ordered Al₁.₅Ga₀.₅O₃ (space group Pc), +2% [010] uniaxial strain by GGA-PBEsol => volume 8.7 Å³ per atom
ScSeF (space group P63/mmc) by PET-MAD-S 1.6 (machine-learned potential) => volume 15.9 Å³ per atom
HfMoSi4C6 (space group Pmm2) by HSE => volume 11.5 Å³ per atom
RuGa₂ (space group Fddd), biaxially strained by +0.75% in the (001) plane by GGA-PBEsol => volume 14.0 Å³ per atom
Cd2I3Cl3 (space group C2) by GGA-PBEsol => volume 42.0 Å³ per atom
RuCuP (space group F-43m) by r²SCAN => volume 13.4 Å³ per atom
ScGaAlN₃ (space group I4mm), +1.6% [001] uniaxial strain by r²SCAN => volume 9.9 Å³ per atom
FePtAl₂ (space group P4/mmm) by mBEEF => volume 12.5 Å³ per atom
Zr₃Pt₂PdZn₃ (space group P-62m) by PET-OMAD-S (machine-learned potential) => volume 16.9 Å³ per atom
BaAu₂Ga (space group R-3m) by MS-B86bl => volume 25.8 Å³ per atom
dolomite-type SrMgC₂O₆ by MACE-MPA-0+D3(BJ) (machine-learned potential) => volume 11.6 Å³ per atom
Ti4V2C3 (space group P31m) by HSE => volume 12.0 Å³ per atom
Au2InAg2Sb (space group P-4m2) by HISS => volume 22.5 Å³ per atom
LaLuSe3 (space group Pnma) by r²SCAN => volume 27.5 Å³ per atom
GaAlB3N5 (space group R3m), +1.5% biaxial strain in the (0001) plane by r2SCAN+D4 => volume 8.0 Å³ per atom
ScNiMg (space group P-62m) by PET-OMat-S (machine-learned potential) => volume 17.6 Å³ per atom
In4PAs3 (space group I-42m) by GFN1-xTB (tight binding) => volume 27.7 Å³ per atom
MgCd₂Zn₃O₆ (space group P3m1) by MACE-MPA-0 (machine-learned potential) => volume 13.8 Å³ per atom
B₂NP (space group P-4m2), biaxially strained by -2% in the (001) plane by GGA-PBEsol => volume 8.3 Å³ per atom
InTaO₄ (space group Cmmm), biaxially strained by +1.5% in the (001) plane by HSE => volume 12.6 Å³ per atom [lab value: unstrained InTaO4 (P2/c): volume = 11.98 Å³/atom (diffraction)]
CoPt₄ (space group I4/mmm) by r²SCAN => volume 14.5 Å³ per atom
Cs3AuBr2 (space group Immm) by r²SCAN => volume 48.7 Å³ per atom
SiBiSe₃ (space group P-31m) by optPBE-vdW => volume 29.0 Å³ per atom
Li₄NCl (space group R-3m), biaxially strained by +1% in the (0001) plane by GGA-PBEsol => volume 12.5 Å³ per atom